Q: What does PBEsol give for HfTaSnO6 (hafnium tantalum tin oxide) [Imm2, #44]?
A: The density of states within about 0.2 eV of the Fermi level is 0.108 states/eV per atom.

Q: What does vdW-DF-cx give for Cd2ZnTe3 (cadmium zinc telluride) [P-3m1, #164]?
A: The energy of formation is -0.22 eV per atom.

Q: What does PBE give for CuAu-ordered GaAlN2 [P-4m2]?
A: The calculated band gap is 2.65 eV.

Q: What does vdW-DF-cx give for Ba4AlFeNb2O12 [Amm2, #38] (+1.5% strain applied along the [010] axis)?
A: The net moment is 0.25 μB per atom.

Task: estimate the PBEsol result for Ge3CO8 [C2, #5].
Answer: volume 12.3 Å³ per atom

Task: estimate the PBE result for cubic perovskite sodium tantalate (under an applied pressure of 16 GPa) (remark: doubtful).
Answer: hole mass (harmonic mean over directions) 1.480 m_e

Task: estimate the PBE+D3(BJ) result for Se5Te [C2].
Answer: shortest distance from Te to its first shell of neighbours 2.664 Å and longest distance from Te to its first shell of neighbours 2.664 Å

Q: What does PBEsol give for BiRuTi2O6 (bismuth ruthenium titanium oxide) [R3, #146] (under an applied pressure of 5 GPa)?
A: The volume is 11.0 Å³ per atom.

Experimentally, CaO (Fm-3m) at ambient pressure has a volume of 13.95 Å³/atom (298 K, diffraction).
Task: estimate the PBE+D3(BJ) result for CaO (calcium oxide) (under an applied pressure of 6 GPa).
Answer: volume 13.1 Å³ per atom

Task: estimate the EAM (force field) result for B2 W0.5Mo0.5 [Pm-3m, #221] (remark: without LO-TO splitting).
Answer: top optical phonon 196 cm⁻¹

Q: What does AM05 give for Ga2AlP2As [P3m1, #156] (under an applied pressure of 4 GPa)?
A: The volume is 20.4 Å³ per atom.

Q: What does PBEsol give for ordered Hf0.25Zr0.75O2 [R-3m, #166]?
A: The energy of formation is -3.52 eV per atom.

When SrFCl (P4/nmm) is measured, a = 4.126, c = 6.958 Å.
Task: estimate the r2SCAN result for matlockite-type SrFCl [P4/nmm].
Answer: lattice constant a 4.128 Å, lattice constant c 6.981 Å, density 3.967 g/cm³ and mean distance to the nearest neighbour 2.697 Å

Q: What does PBEsol give for LiIr intermetallic [P-6m2, #187] (applied [0001]–[11-20] shear of +4.5%) (remark: doubtful)?
A: The mean Fermi velocity is 4.989 10⁵ m/s.

Task: estimate the r2SCAN result for BaSrPt2O6 [P-6m2] (at 5 GPa).
Answer: volume 14.0 Å³ per atom

Q: What does rVV10 give for Ga2B2N3As [Pmm2, #25] (under an applied pressure of 2 GPa)?
A: The volume is 13.9 Å³ per atom.

Task: estimate the PET-MAD-S 1.6 (machine-learned potential) result for ordered Cd0.25Zn0.75S0.5Te0.5 [Cmm2, #35] (biaxial ε∥ = -2%, (010) plane).
Answer: volume 24.7 Å³ per atom

Task: estimate the rigid-ion Morse (force field) result for GeSiO4 [P2/m].
Answer: energy relative to the Pmn21 order 0.263 meV/atom

Measurements on MnGeO3 (ilmenite, R-3) find a = 5.013 Å (high-pressure phase). Measurements on unstrained MnGeO3 (orthopyroxene (enstatite type), Pbca) find a density of 4.777 g/cm³ (X-ray lattice constants).
Q: What does r2SCAN give for ilmenite-type manganese metagermanate [R-3, #148] (-1.2% strain applied along the [0001] axis)?
A: The lattice constant a is 5.031 Å, the lattice constant c is 14.20 Å, the density is 5.621 g/cm³, the mean distance to the nearest neighbour is 1.917 Å, the shortest distance from O to its first shell of neighbours is 1.877 Å and the longest distance from O to its first shell of neighbours is 2.080 Å.

Q: What does revPBE+D3(BJ) give for SrHg2SnO5 (strontium mercury tin oxide) [P3m1, #156] (remark: doubtful)?
A: The density of states within about 0.2 eV of the Fermi level is 0.078 states/eV per atom.

In the lab, unstrained ZnS (8-layer polytype, P63mc) shows a volume of 19.71 Å³/atom (diffraction).
Task: estimate the PET-MAD-S 1.6 (machine-learned potential) result for 8H-zinc sulfide [P63mc, #186] (biaxial ε∥ = +1%, (10-10) plane).
Answer: volume 19.8 Å³ per atom

Q: What does PBEsol give for Gd2Au2GaBi intermetallic [P-6m2, #187]?
A: The energy of formation is -0.68 eV per atom.

Q: What does PBE+D3(BJ) give for ordered Mg0.75Zn0.25O [Pm-3m, #221] (applied [001]–[110] shear of +1.2%) (remark: without LO-TO splitting)?
A: The top optical phonon is 524 cm⁻¹.

Q: What does PBE give for PdCo3GeSi3 [R3, #146]?
A: The energy of formation is -0.40 eV per atom.

Q: What does SevenNet-l3i5 (machine-learned potential) give for orthorhombic potassium niobate?
A: The lowest optical phonon at the zone centre (negative if imaginary) is 35.76 cm⁻¹.

Q: What does r2SCAN give for WHf2SiO8 [Pm] (at 4.5 GPa)?
A: The longest distance from W to its first shell of neighbours is 2.073 Å and the change in volume is -1.690 %.

Task: estimate the MACE-MPA-0 (machine-learned potential) result for YGa2 intermetallic [P6/mmm, #191] (-3% strain applied along the [0001] axis).
Answer: lowest optical phonon at the zone centre (negative if imaginary) 45.83 cm⁻¹

As measured, SnS (Pnma) has a longitudinal speed of sound of 3715 m/s (ultrasonic pulse echo), a transverse speed of sound of 1701 m/s (ultrasonic pulse echo) and a Debye temperature of 190 K (effective lattice temperature seen by Sn, high-temperature region, 119Sn Mössbauer recoil-free fraction).
Q: What does SevenNet-l3i5 (machine-learned potential) give for NaCl-type tin monosulfide?
A: The longitudinal speed of sound in a polycrystal is 4.175 km/s, the transverse speed of sound in a polycrystal is 2.094 km/s and the elastic Debye temperature is 239.2 K.

Task: estimate the PBE result for PdNiSi4 (palladium nickel silicide) [R-3m, #166].
Answer: density of states within about 0.2 eV of the Fermi level 0.344 states/eV per atom

Task: estimate the rev-vdW-DF2 result for B2NAs [P-6m2, #187].
Answer: hole mass (harmonic mean over directions) 0.120 m_e

Q: What does PBEsol give for TiRu3O8 (titanium ruthenium oxide) [P2/m, #10] (biaxial ε∥ = -1%, (001) plane)?
A: The longest distance from O to its first shell of neighbours is 1.982 Å and the strain normal to the (001) plane is 1.513 %.

Q: What does RPBE give for ZrC [P63/mmc]?
A: The calculated band gap is 0.00 eV.